Computed values

1. ErPd2In [Fm-3m], (110) surface, 4.7 Å film: BEEF-vdW total magnetic moment per atom 0.62 μ_B/atom
2. PbSe2 [Pa-3], Bi-on-Se substitution (BiSe), 1 out of 16: HSE (remark: doubtful: it includes the strain energy of another functional's geometry) substitutional energy 1.12 eV
3. RbScO2 [I-42d]: r²SCAN average volume per atom 19.0 Å^3/atom; vs experimental value: RbScO2 (P63/mmc): volume = 14.63 Å³/atom (diffraction)
4. CaMnSb2 (101) surface [P4/nmm], 7.9-Å-thick slab: GGA-PBEsol (remark: not the ground state) mean nearest-neighbour distance 2.744 Å, z_max − z_min of the slab's atomic positions 6.393 Å, minimum interatomic distance 2.416 Å